{"formula": "As2S2Se", "sg": "R-3m, No. 166", "case": "lattice fixed to that of Sb2S2Se", "xc": "vdW-DF-cx", "remark": "without LO-TO splitting", "highest phonon wavenumber at q = 0 (without LO–TO splitting) [cm⁻¹]": 255}
{"formula": "wolframite InTaO4", "sg": "P2/c, No. 13", "case": "+1% [010] uniaxial strain", "xc": "DFT-r2SCAN", "static dielectric constant κ": 17.1}
{"formula": "monoclinic V6C5", "sg": "C2/m, No. 12", "xc": "PET-OMAD-S (machine-learned potential)", "cell volume per atom [Å^3/atom]": 9.5, "experimental value": "V6C5 (P3112): volume = 9.79 Å³/atom (diffraction)"}
{"formula": "GaAl2BP4", "sg": "R3m, No. 160", "xc": "PET-OMat-S (machine-learned potential)", "lowest ω_opt(Γ) (< 0 if imaginary) [cm⁻¹]": 75.88}